First-principles data

With GGA-PBE, we obtain for strontium nitride chloride (space group R-3m, no. 166) (biaxial ε∥ = -4.5%, (0001) plane) a cell length a of 3.739 Å, a lattice constant c of 21.88 Å, a mass density of 4.226 g/cm3, an average distance from each atom to its closest neighbor of 2.706 Å, a minimum distance from N to its nearest neighbors of 2.566 Å and a longest N bond length in the first coordination shell of 2.566 Å. As measured, unstrained Sr2NCl (R-3m) has a = 3.889, c = 20.898 Å (diffraction). Calculations on KLuSn2O6 (space group Amm2, no. 38) with GGA-PBE yield a formation energy per atom of -2.02 eV atom⁻¹. With PBEsol+U, we obtain for FeAlO3 (space group R32, no. 155) a volume per atom of 9.2 Å3/atom. When FeAlO3 (Pna21) is measured, the volume is 9.85 Å³/atom (298 K, diffraction). Calculations on scheelite calcium tungstate (P = 6 GPa) with HSEsol yield a calculated band gap Eg of 5.63 eV. Calculations on TaPt3S2Se6 (space group Pm) (+1% biaxial strain in the (010) plane) with PBE+D3(BJ) yield an electronic DOS in a window of about ±0.4 eV centered on the Fermi energy of 0.249 states/eV per atom, an E_strained − E_unstrained of 1.345 meV/atom and an avg. in-plane stress (+ = tension) of 1.049 GPa. Calculations on Cs3ZnCl5 (space group I4/mcm, no. 140) (+1.5% [110] uniaxial strain) with GGA-PBEsol (remark: doubtful) yield a mh* (harmonic average over directions) of 2.181 m₀. With PET-OMat-S (machine-learned potential), we obtain for Li4Ru3NiO8 (space group R-3m) (remark: without LO-TO splitting) a highest Γ-point phonon frequency of 546 1/cm. With PET-OMAD-S (machine-learned potential), we obtain for TlInN2 (space group Cm, no. 8) a K0 of 115 GPa. Calculations on CrSi2-type HfSn2 (biaxial ε∥ = -1.2%, (0001) plane) with r²SCAN yield a strain along the (0001) plane normal of 0.358 %. Calculations on MgHfInC (space group P-6m2) with r²SCAN yield a mass density of 7.648 g/cm3, an average distance from each atom to its closest neighbor of 2.471 Å, a cell length a of 3.340 Å, a lattice constant c of 14.82 Å and an average nearest-neighbor distance at the 3-coordinate Hf site of 2.181 Å. Calculations on ordered Ge0.25Si0.75 (space group P2/m, no. 10) (biaxial ε∥ = +2.4%, (001) plane) with Tersoff (force field) yield a lowest optical phonon frequency at Γ (imaginary shown as negative) of 127.7 1/cm. With PET-OMat-S (machine-learned potential), we obtain for Ga3AlAs4 (space group Cc) a volume per atom of 23.7 Å3/atom. Calculations on Li4Tl2CSe (space group R-3m, no. 166) with GGA-PBE yield a calculated band gap Eg of 0.00 eV. Calculations on Nb3AsP2 (space group C2, no. 5) ((100) plane strained biaxially by +2.4%, remaining dimensions unchanged) with r²SCAN yield an average distance from each atom to its closest neighbor of 2.579 Å and a longest As bond length in the first coordination shell of 2.678 Å. With GGA-PBEsol, we obtain for Tl2Cu2Cl3Br3 (space group Cm, no. 8) a volume per atom of 24.5 Å3/atom. Calculations on sodium gadolinium sulfide (space group R-3m, no. 166) with LDA yield a highest spin magnetic moment among all atomic sites of 6.766 μ_B.